Simulation summary

According to PBEsol, a bismuth-for-sulfur substitution (site 4 of 8) in ordered Cd0.25Zn0.75S [P3m1] (12.5% Bi substitution) has a lattice constant a of 3.879 Å, a c lattice constant of 26.55 Å, an average bond length at the dopant site (4 nearest neighbors) of 2.698 Å and a per-atom volume change ΔV/V0 of 5.291 %.
At the PBEsol level, a palladium-for-cobalt substitution (site 3 of 4) in Fe3Co4 [I4mm] (5% Pd substitution) shows a lattice constant a of 2.796 Å, a c lattice constant of 19.68 Å, an average bond length at the dopant site (8 nearest neighbors) of 2.525 Å and a per-atom volume change ΔV/V0 of 1.357 %.
At the PBEsol level, ScAl2As3 [P-6m2] shows a lattice constant a of 3.742 Å and a c lattice constant of 9.264 Å.
According to r2SCAN, a bromine-for-tellurium substitution (site 2 of 2) in ordered CdS0.4Se0.2Te0.4 [Cm] (1 out of 6) has a lattice constant a of 7.595 Å, a length of lattice vector b of 4.381 Å, a c lattice constant of 18.20 Å, an average bond length at the dopant site (4 nearest neighbors) of 2.925 Å and a per-atom volume change ΔV/V0 of 0.576 %.
At the r2SCAN level, an aluminum-for-tin substitution (site 2 of 2) in Cu2Cd3Sn3O8 [C2] (1 out of 6) shows a lattice constant a of 7.817 Å, a length of lattice vector b of 8.289 Å, a c lattice constant of 7.285 Å, an average bond length at the dopant site (4 nearest neighbors) of 1.798 Å and a per-atom volume change ΔV/V0 of 0.584 %.
According to PBE, ordered Ga0.5Al0.5N [Pmn21] has a lattice constant a of 3.174 Å, a length of lattice vector b of 5.498 Å, a c lattice constant of 5.140 Å, a theoretical density of 4.618 g cm⁻³, a mean NN distance of 1.917 Å and a minimum atomic pair distance r_min of 1.897 Å.
According to r2SCAN, ordered Ba0.5Sr0.5HfO3 [Cmmm] has a lattice constant a of 8.249 Å, a length of lattice vector b of 8.290 Å and a c lattice constant of 4.159 Å.
At the PBEsol level, Ta2Ga3 [P4/m] shows a lattice constant a of 6.309 Å, a c lattice constant of 3.983 Å, a theoretical density of 11.96 g cm⁻³, a mean NN distance of 2.630 Å and a minimum atomic pair distance r_min of 2.602 Å.
According to PBE, Cd2Zn2SeTe3 [R3m] has a lattice constant a of 4.448 Å and a c lattice constant of 43.71 Å.
According to PBE, a tin-for-indium substitution in CuPt-ordered In0.5Ga0.5Sb (1 out of 7) has a lattice constant a of 4.560 Å, a c lattice constant of 22.37 Å, an average bond length at the dopant site (4 nearest neighbors) of 2.868 Å and a per-atom volume change ΔV/V0 of 0.782 %.
According to PBE, AgCuIn4 [I422] has a lattice constant a of 6.870 Å, a c lattice constant of 5.571 Å, a theoretical density of 7.967 g cm⁻³, a mean NN distance of 2.887 Å and a minimum atomic pair distance r_min of 2.786 Å.
When Li2RhGa (F-43m) is measured, a = 6.032 Å (diffraction). At the r2SCAN level, Li2RhGa [F-43m] shows a lattice constant a of 5.937 Å.